Simulation summary

[r²SCAN] Ge2Sn (space group P-3m1), (11-20) surface, 4.3 Å film, hydrogen-capped: E_vac − E_VBM = 5.11 eV
[PBE0@PBE] CuPt-ordered GaP₀.₅As₀.₅, (112̄0) slab, slab thickness = 5.9 Å: E_vac − E_VBM = 5.89 eV
[LDA] tantalum pentoxide (Ta₂O₅) (space group #59), (010) slab, slab thickness = 19.7 Å: E_vac − E_VBM = 5.97 eV
[GGA-PBEsol] Br1 Cl1 Ti1 (space group #129), (100) slab, slab thickness = 11.5 Å: E_vac − E_VBM = 4.37 eV
[GGA-PBEsol] LiI (space group Fm-3m), (110) surface, 8.5 Å film: E_vac − E_VBM = 5.84 eV; vs expt.: LiI (Fm-3m): ionisation energy = 7.3 eV (photoemission threshold)
[HSE] KF (space group Fm-3m), (001) surface, 21.3 Å film: E_vac − E_VBM = 7.56 eV; vs expt.: KF (Fm-3m): ionisation energy = 10.44 eV (photoelectric threshold)
[r²SCAN] Cu1 Na1 Se1 (space group #129), (100) slab, slab thickness = 8.1 Å: E_vac − E_VBM = 3.51 eV
[HSE06@PBE] t-zirconia, (100) slab, slab thickness = 7.2 Å: E_vac − E_VBM = 7.21 eV
[GGA-PBEsol] Li3GaAl2O6 (space group C2/m), (100) surface, 13.0 Å film: E_vac − E_VBM = 5.05 eV
[GGA-PBE] ordered In₀.₅Ga₀.₅P₀.₅Sb₀.₅ (space group #160), (112̄0) slab, slab thickness = 6.4 Å: E_vac − E_VBM = 4.88 eV
[GGA-PBEsol] copper indium diselenide (CuInSe₂) (space group #160), (112̄0) slab, slab thickness = 6.1 Å: E_vac − E_VBM = 4.87 eV; vs expt.: CuInSe2 (I-42d): ionisation energy = 5.65 eV (single crystal, (011) face, photoelectron spectroscopy)
[GGA-PBEsol] C2 Pb1 Si1 (space group #160), (112̄0) slab, slab thickness = 10.2 Å: E_vac − E_VBM = 4.04 eV
[GGA-PBE] ordered Si₀.₅Ge₀.₅O₂ (space group #65), (010) slab, slab thickness = 9.3 Å: E_vac − E_VBM = 7.53 eV
[PBE+D3(BJ)] alpha-tin monoxide, sheet, 2 layers thick: E_vac − E_VBM = 4.52 eV; vs expt.: SnO (P4/nmm): ionisation energy = 4.65 eV (film, p-type, measured in air, photoelectron spectroscopy in air)
[GGA-PBE] Ga2 N1 P1 (space group #160), (112̄0) slab, slab thickness = 3.6 Å: E_vac − E_VBM = 5.67 eV
[RPBE] zinc oxide (ZnO), (101̄0) slab, slab thickness = 11.4 Å: E_vac − E_VBM = 5.67 eV; vs expt.: ionisation energy = 7.82 eV ((10-10) face)
[r²SCAN] ordered Ga₀.₂₅Al₀.₇₅P₀.₂₅As₀.₇₅ (space group #8), (010) slab, slab thickness = 10.0 Å: E_vac − E_VBM = 5.60 eV
[HSE06@PBE] bismuth selenoiodide (BiSeI) (space group #62), (010) slab, slab thickness = 8.5 Å: E_vac − E_VBM = 6.46 eV; vs expt.: BiSeI (Pnma): ionisation energy = 6.3 eV (approximate, BiOI contamination on sample surface)
[HSE06@PBE] ordered Cs₀.₅Rb₀.₅Cl (space group #164), (101̄0) slab, slab thickness = 12.0 Å: E_vac − E_VBM = 7.28 eV
[vdW-DF] lithium arsenide (Li₃As) (space group #225), (110) slab, slab thickness = 6.5 Å: E_vac − E_VBM = 4.00 eV
[LDA] Bi1 Sb1 Se3 (space group #160), sheet, 1L: E_vac − E_VBM = 5.77 eV
[r²SCAN] Al1 As2 Ga2 P1 (space group #156), (112̄0) slab, slab thickness = 4.0 Å: E_vac − E_VBM = 5.77 eV
[GGA-PBEsol] ordered Ba₀.₅Sr₀.₅HfO₃ (space group #121), (100) slab, slab thickness = 5.8 Å: E_vac − E_VBM = 5.00 eV
[LDA] As1 Ga1 In1 N1 (space group #156), (112̄0) slab, slab thickness = 3.8 Å: E_vac − E_VBM = 5.48 eV
[PBE+D4] Al1 Ga1 N1 P1 (space group #156), (112̄0) slab, slab thickness = 3.5 Å: E_vac − E_VBM = 5.72 eV
[r²SCAN] anhydrite (calcium sulfate) (space group #63), (001) slab, slab thickness = 14.0 Å: E_vac − E_VBM = 7.47 eV
[optB88-vdW] WZ gallium arsenide, (101̄0) slab, slab thickness = 3.5 Å: E_vac − E_VBM = 5.39 eV; vs expt.: GaAs (F-43m): ionisation energy = 5.56 eV
[PBE0] Si5 Sn1 (space group #156), (112̄0) slab, 6.0 Å slab, dangling bonds saturated with H: E_vac − E_VBM = 5.61 eV
[LDA] bismuth sulfide (Bi₂S₃) (space group #166), sheet, 3 layers thick: E_vac − E_VBM = 6.29 eV
[HSE] w-boron nitride, (101̄0) slab, slab thickness = 11.1 Å: E_vac − E_VBM = 7.28 eV
[LAK] ordered SnPtS₃.₅Se₀.₅ (space group #8), sheet, 1L (remark: doubtful): E_vac − E_VBM = 6.77 eV
[HSE] magnesium iodide (MgI₂), neutral Mg vacancy defect in a sheet, 36-atom host supercell: E_vac − E_VBM = 6.79 eV